Task: estimate the r²SCAN result for bismuth manganite (space group R3c).
Answer: magnetic moment per atom 0.80 Bohr magnetons per atom
In experiments on BiMnO3 (monoclinic distorted perovskite, C2/c), the saturation moment per atom is 0.784 μB (magnetization).